Computed values

Within HSE06, RbSbF6 [No. 148] is found to have a computed band gap Eg of 7.74 eV.
OsZn [No. 187] was studied in r2SCAN, where its net spin moment equals 0.00 Bohr magnetons per atom.
When BaF2 (Fm-3m) is measured, the volume is 19.86 Å³/atom (diffraction). Within r2SCAN, orthorhombic BaF2 [Pnma] is found to have a cell volume per atom of 17.9 Å³ per atom.
Measurements on LiBr (Fm-3m) find a volume of 20.81 Å³/atom (diffraction). Within r2SCAN, LiBr [No. 194] is found to have a cell volume per atom of 20.5 Å³ per atom.
Within r2SCAN, RbCaBi [No. 129] is found to have an optical dielectric constant calculated with r2SCAN of 6.07.
Cs2AuSb [No. 63] was studied in r2SCAN, where its crystal density equals 5.70 g/cc and its cohesion energy equals 2.47 eV atom⁻¹.
GeSiH2Cl6 [P3] was studied in r2SCAN+rVV10, where its net spin moment equals 0.00 Bohr magnetons per atom.
Within HSEsol, Cs2AgSbBr6 double perovskite [No. 225] is found to have a cell volume per atom of 34.2 Å³ per atom.
LiNb3O6 [No. 12] was studied in r2SCAN, where its crystal density equals 5.43 g/cc, its cohesion energy equals 6.49 eV atom⁻¹ and its electronic density of states at the Fermi level N(EF) equals 0.08 per eV per atom.
Within HSE06+D3, Y2Po2Te [No. 166] is found to have a computed min. direct gap of 1.61 eV, a crystal density of 7.19 g/cc and a formation energy with respect to competing phases of 71 meV atom⁻¹.
TlSrTaO4 [No. 129] was studied in HSE06, where its formation energy equals -2.53 eV atom⁻¹.
Within PBE, MgFe2P2 [No. 139] is found to have a net spin moment of 0.00 Bohr magnetons per atom.